Within r2SCAN, HfGe2O6 [C2/c] is found to have a calculated least direct gap of 4.68 eV. Within HSE06, Y2MoO6 [P2_12_12_1] is found to have a calculated least direct gap of 3.94 eV. Within HSE06, MoSb2O4(TeO3)2 [C2/c] is found to have a calculated least direct gap of 3.50 eV. Within HSE06, zirconium dioxide (ZrO2) [Pbcn] is found to have a calculated least direct gap of 5.96 eV. Measurements on ZrO2 (monoclinic, P21/c) find a smallest direct gap of 5.3 eV (electron energy loss spectroscopy). Within HSE06, LiUO2(BO3) [P2_1/c] is found to have a calculated least direct gap of 3.98 eV. praseodymium indate perovskite was studied in HSE06 (remark: 4f levels left out), where its calculated least direct gap equals 4.24 eV. Within HSE06+D3, CuInTeS [I2_12_12_1] is found to have a calculated least direct gap of 1.01 eV, a calculated band gap with spin-orbit coupling of 0.87 eV, a density of 5.71 g/cm³ and an energy above competing phases of 44 meV/atom. NaScTe2 [R-3m] was studied in r2SCAN+rVV10, where its calculated least direct gap equals 1.53 eV. Within HSE06, γ-yttrium pyrosilicate is found to have a calculated least direct gap of 6.80 eV and a calculated band gap with spin-orbit coupling of 6.73 eV. Ba4Au7(BF4)F28 [P1] was studied in HSE06, where its calculated least direct gap equals 4.71 eV and its calculated band gap with spin-orbit coupling equals 4.53 eV. Within HSE06, Nd(HCO2)3 [R3m] (remark: 4f levels left out) is found to have a calculated least direct gap of 6.01 eV. Li2ZnSiO4 [Pmn21] was studied in HSE06, where its calculated least direct gap equals 5.87 eV, its density equals 3.51 g/cm³ and its energy above competing phases equals -38 meV/atom. CaLaFeMoO6 [P21] was studied in r2SCAN+U, where its calculated least direct gap equals 1.13 eV and its calculated band gap with spin-orbit coupling equals 1.01 eV. Ruddlesden-Popper Ba2SnO4 [I4/mmm] was studied in HSE06, where its calculated least direct gap equals 4.72 eV and its calculated band gap with spin-orbit coupling equals 4.37 eV. Ga2GeS4 [C2/m] was studied in HSE06, where its calculated least direct gap equals 1.34 eV. Within HSE06, ZnAl4As4Se [R3m] is found to have a calculated least direct gap of 2.53 eV.